DFT results

* Sr2FeZnO6 (Fm-3m): CHGNet 0.3.0 (machine-learned potential) bulk modulus K 115 GPa
* Ga7NP6 (I-4m2): PET-MAD-S 1.6+D3(BJ) (machine-learned potential) bulk modulus K 93 GPa
* WPd8 (I4/mmm): EAM (force field) bulk modulus K 167 GPa
* MgSnN2 (Cm): DFT-r2SCAN bulk modulus K 133 GPa
* CdO (Fm-3m): DFT-r2SCAN bulk modulus K 150 GPa; vs lab value: bulk modulus 140 GPa
* FeCo2PdNi4 (P-4m2): EAM (force field) bulk modulus K 160 GPa
* Sc8Si (I4/mmm): DFT-PBEsol bulk modulus K 64 GPa
* CdNbF6 (Fm-3m): DFT (LDA) bulk modulus K 98 GPa
* Zr6RuSe (P-1): MACE-MPA-0 (machine-learned potential) bulk modulus K 107 GPa
* Hg2BiSbO6 (R-3): PET-OMat-S (machine-learned potential) bulk modulus K 120 GPa
* SiGeO4 (Cmmm): rigid-ion Morse (force field) bulk modulus K 295 GPa
* BiNbO4 (I41/amd): PET-MAD-S 1.6 (machine-learned potential) bulk modulus K 114 GPa
* LaLiIn5 (P4/mmm): DFT-r2SCAN bulk modulus K 46 GPa
* Ni8GaGe2 (Immm): PET-OMat-S (machine-learned potential) bulk modulus K 169 GPa
* Sc5RuAg4 (P4/mmm): PET-OMat-S (machine-learned potential) bulk modulus K 88 GPa
* MoRh3Pt4 (I4/mmm): PET-OMat-S (machine-learned potential) bulk modulus K 244 GPa
* Sn4HfS4Se6 (P3m1): PET-OMat-S+D3(BJ) (machine-learned potential) bulk modulus K 33 GPa
* PuSe (Pm-3m): DFT-PBEsol bulk modulus K 83 GPa; vs lab value: PuSe (Fm-3m): bulk modulus 98 GPa (high-pressure experiment)
* NaBiSn2O6 (P4/mmm): SevenNet-l3i5+D3(BJ) (machine-learned potential) bulk modulus K 153 GPa
* Ca4Mn3Zn (Pmm2): SevenNet-0 (machine-learned potential) (remark: doubtful: it relaxed to a cell whose proportions differ from the given one's by over 8%) bulk modulus K 21 GPa
* TiMo3 (Fm-3m), at 5 GPa: vdW-DF2 bulk modulus K 214 GPa
* Fe2CoPdNi4 (P4/mmm): SevenNet-0 (machine-learned potential) bulk modulus K 170 GPa
* ReFe4Co4Ni (P4mm): SevenNet-l3i5 (machine-learned potential) (remark: doubtful: it relaxed to a cell whose proportions differ from the given one's by over 8%) bulk modulus K 234 GPa
* PtCu5Ti4 (P3m1): MACE-MPA-0 (machine-learned potential) bulk modulus K 125 GPa